Crystal; Symmetry; System; Method; Remark; Result; lab value
ZrHfSi2O8; Imm2; -; PBEsol; -; formation energy -2.95 eV per atom; -
cubic HfO2; Fm-3m; -; LDA; -; calculated band gap 3.73 eV; HfO2 (phase not stated): band gap = 6.0 eV (gate oxide)
ordered Sn1.5Ge1.5N4; Imm2; -; MACE-MPA-0+D3(BJ) (machine-learned potential); -; formation energy -0.05 eV per atom; -
LuAg; Pm-3m; -; MACE-MPA-0 (machine-learned potential); -; "shear modulus (Hill average) 37.91 GPa; Young's modulus (Hill average) 97.45 GPa; elastic constant C11 115.8 GPa; elastic constant C12 55.52 GPa; elastic constant C44 44.23 GPa; Poisson's ratio (Hill average) 0.285"; -
CaHF; F-43m; -; r²SCAN; -; calculated smallest direct gap 5.573 eV; -
ordered GaP0.8As0.2; I-4; -; PBEsol; -; volume 20.6 Å³ per atom; -
beta-GaAlO3; -; [001], [010] shear strain component = +1.8%; PBEsol; -; calculated smallest direct gap 3.217 eV; GaAlO3 (alloy, R-3c): band gap = 6.45 eV (film, XPS energy-loss onset)
ordered Ge2.5Si0.5N4; R-3m; -; PBEsol; -; formation energy -0.31 eV per atom; -
ZnGeN2; R3m; -; PET-MAD-S 1.6 (machine-learned potential); -; formation energy -0.19 eV per atom; -
hexagonal close-packed Ti; -; uniaxially strained by +1.5% along [1-100], zero transverse strain; PBE; doubtful; mean Fermi velocity 2.509 10⁵ m/s; -
Ag2CO3; P2_1/m; biaxially strained by +3% in the (100) plane; HSE06@PBE; -; calculated band gap 1.74 eV; unstrained Ag2CO3 (monoclinic, P21/m): band gap = 2.5 eV
Co6PtPd; P4/mmm; -; SevenNet-0 (machine-learned potential); -; lowest optical phonon at the zone centre (negative if imaginary) 77.57 cm⁻¹; -
GaBAsSb; R3m; -; optB86b-vdW; -; volume 20.8 Å³ per atom; -
1T-SnSe2; -; -; LDA; -; "elastic constant C33 30.54 GPa; elastic constant C44 11.51 GPa; Poisson's ratio (Hill average) 0.268"; -
Dy2CF2; P-3m1; -; HSE06; -; net magnetic moment 2.00 μB per atom; -
Ni3Au2Ag3Sn4; P2/m; -; SevenNet-0 (machine-learned potential); -; "shear modulus (Hill average) 10.23 GPa; Young's modulus (Hill average) 29.45 GPa; Poisson's ratio (Hill average) 0.439; longitudinal speed of sound in a polycrystal 2.993 km/s; transverse speed of sound in a polycrystal 0.986 km/s; elastic Debye temperature 127.5 K"; -